monoclinic CuZr [No. 8], biaxial ε$_∥$ = +0.5%, (001) plane
functional: EAM (force field)
remark: doubtful: it relaxed to a cell whose proportions differ from the given one's by over 8%
V/N: 18.3 A^3/atom

monoclinic Cu$_2$SnS$_3$ [No. 9]
functional: MACE-MPA-0 (machine-learned potential)
V/N: 20.4 A^3/atom
measured: volume = 20.11 Å³/atom (diffraction)

rock-salt TaC
functional: PBEsol
V/N: 11.0 A^3/atom
measured: volume = 11.04 Å³/atom (diffraction)

HfNbV2O8 [P2/m], +3% biaxial strain in the (001) plane
functional: LDA
V/N: 10.9 A^3/atom

orthorhombic FeCoPdNi [No. 47], uniaxially strained by +3% along [010]
functional: PBE
V/N: 12.4 A^3/atom

orthorhombic Ba$_2$TiSnO$_6$ [No. 25], uniaxially strained by +1% along [001]
functional: rigid-ion Morse (force field)
remark: doubtful
V/N: 13.5 A^3/atom

hexagonal ScB$_3$N$_4$ [No. 187]
functional: LDA
V/N: 10.3 A^3/atom

NiAs-type MnSb
functional: PBEsol
V/N: 18.6 A^3/atom
measured: volume = 21.57 Å³/atom (diffraction)